AlGaAs2 in Pmn21, no. 31; PBEsol; formation energy -0.4 eV per atom
wurtzite ZnO in P63mc, (10-10) surface, 11.2 Å film; PBE+D3(BJ); theoretical minimum direct band gap 0.934 eV [measured: bulk ZnO (P63mc): band gap = 3.37 eV (powder, 10 K, photoluminescence)]
Rb in Im-3m, Sr substituting for Rb, 1 in 32; PBEsol; substitution energy 0.5 eV
SiGe in P21/m, no. 11, V(Ge) (q = 0) (next to 3 Ge and 1 Si), 64-atom supercell under +2% (001) biaxial strain ({110} of the parent cubic lattice); PBEsol; avg. 1NN radial relaxation around the defect (+ outward, − inward) -0.338 angstrom; largest displacement of a host atom 0.378 angstrom
ZrTiN2 in R-3m, Sn substituting for Ti, 1 in 7; PBEsol (remark: doubtful: it includes the strain energy of another functional's geometry); substitution energy 6.5 eV
Bi3SbSe2Te4 in Cm, no. 8; PBEsol; shortest interatomic distance 2.749 angstrom
CaN2 in I4/mmm, no. 139, (100) slab, t_film = 5.3 Å; PBE+D4; workfunction 2.6 eV
Pb2Rh in I4/mcm, no. 140, (101) slab, t_film = 11.0 Å; PBEsol; DOS near EF (about ±0.2 eV) 0.644 states/eV per atom
ThY3 in Pm-3m, no. 221; PET-MAD-S 1.6 (machine-learned potential); compression modulus 35 GPa
bridgmanite (MgSiO3); HSE06@PBE; theoretical electronic band gap 8.1 eV [measured: MgSiO3 (enstatite, Pbca): band gap = 8.8 eV (300 K, normal-incidence specular reflectance)]
NiCoSi4 in P4/mmm, no. 123, Fe(Ni), 1-in-4 replacement; AM05; DOS near EF (about ±0.4 eV) 0.283 states/eV per atom
chalcopyrite MgSiP2, In(Si), dopant: In, 25%; PBEsol (remark: doubtful); net spin magnetisation per cell 0.273 μ_B; maximum local spin moment 0.026 μ_B
Si3Ge2Sn in Imm2, no. 44; r2SCAN; theoretical width of the largest electronic gap close to EF 0.291 eV; theoretical energy of the lowest unoccupied state relative to the highest occupied state 0.291 eV
OsCaSrH6 in F-43m, no. 216, (110) slab, t_film = 5.2 Å; PW91; ionization potential 3.9 eV
NiSrO2 in Cmcm, no. 63, (001) slab, t_film = 3.7 Å; rigid-ion Morse (force field); E_surf 1.0 J/m^2
AlGa2As3 in Cm, no. 8, Se(As) (next to 1 Al and 3 Ga), (001)-oriented, in-plane biaxial strain of -1%, 1 of 15 sites doped; PET-OMat-S+D3(BJ) (machine-learned potential); substitution energy -0.2 eV
GeC3 in P-4m2, no. 115; PET-OMat-S (machine-learned potential) (remark: doubtful: the cell and its end members may not have kept one structure); alloy formation energy referenced to the Fd-3m phases of carbon and germanium 829.4 meV/atom
BiSb3Se6 in Cm, no. 8; r2SCAN+D3(BJ); average layer-to-layer distance 9.689 angstrom
W in Im-3m; PBEsol; mean atomic volume 16 Å3/atom [measured: volume = 15.85 Å³/atom (298 K, diffraction)]
Al2GaAs3 in C2/m, no. 12, Pb(Al), 1-in-10 replacement; PBEsol; unit-cell edge length a 6.484 angstrom; unit-cell parameter b 11.34 angstrom; unit-cell parameter c 3.764 angstrom; mean distance between the dopant and its 6 nearest neighbours 2.874 angstrom; relative change in volume per atom 2.525 %
MoSeTe in Pmn21, no. 31, As(Te) (site 1 of 2), dopant: As, 12.5%; r2SCAN+D3(BJ); unit-cell edge length a 3.382 angstrom; unit-cell parameter b 6.148 angstrom; unit-cell parameter c 13.05 angstrom; mean distance between the dopant and its 3 nearest neighbours 2.536 angstrom; relative change in volume per atom -2.601 %
Ge2Bi2Te5 in Cm, no. 8; PET-OMat-S (machine-learned potential); formation energy -0.1 eV per atom [measured: Ge2Bi2Te5 (P-3m1): formation enthalpy = -210 kJ/mol (powder, 298 K, EMF of concentration cells)]
corundum-type In2O3 in R-3c, no. 167, (0001) slab, t_film = 14.5 Å; PBEsol; CBM depth below vacuum 5.2 eV [measured: In2O3 (Ia-3): electron affinity = 4.45 eV]
Sn2ZnCdO6 in R3, no. 146, V(O) (q = 0) (4-fold site), calculated in a cell of 40 atoms; HSE06@PBE; theoretical width of the largest electronic gap close to EF 1.970 eV; theoretical energy of the lowest unoccupied state relative to the highest occupied state 1.970 eV
FeOCl-type HfNCl, sheet, 2-layer stack; PBE+D3(BJ); electron band mass 0.36 mₑ
Zr2Hf2CN3 in R-3m, no. 166, V(C) (q = 0), 32-atom host supercell, chemical potentials taken from the elemental phases; PET-MAD-S 1.6 (machine-learned potential); formation enthalpy 1.9 eV
PdPtSi in P-62m, no. 189, (10-10) slab, t_film = 11.2 Å; PBE; DOS near EF (about ±0.2 eV) 0.284 states/eV per atom
chalcopyrite GaCuSe2 in I-42d, no. 122, (110) slab, t_film = 7.9 Å; PBE+D3(BJ); theoretical minimum direct band gap 1.166 eV [measured: bulk GaCuSe2 (chalcopyrite, I-42d): band gap = 1.68 eV (300 K)]
Au, (111) film, about 7 Å thick; revPBE; DOS near EF (about ±0.2 eV) 0.308 states/eV per atom
NaCl-type SrS; HSEsol; theoretical minimum direct band gap 3.745 eV [measured: smallest direct gap = 4.83 eV (NaCl structure, 2 K, at X)]
Mg2SeS in Cm; PBEsol; G_VRH 16.07 GPa; Hill-averaged Young's modulus 43.79 GPa; ΔE_mix vs. P63mc MgSe and P63mc MgS 3.128 meV/atom; ν (Hill average) 0.362; longitudinal wave speed cL in a polycrystal 5.215 km s⁻¹; polycrystalline transverse sound velocity 2.425 km s⁻¹
α-Ti in P63/mmc, no. 194, (11-20) slab, t_film = 8.8 Å; MEAM (force field); E_surf 2.4 J/m^2 [measured: Ti (P63/mmc): mean surface energy = 1.7 J/m²]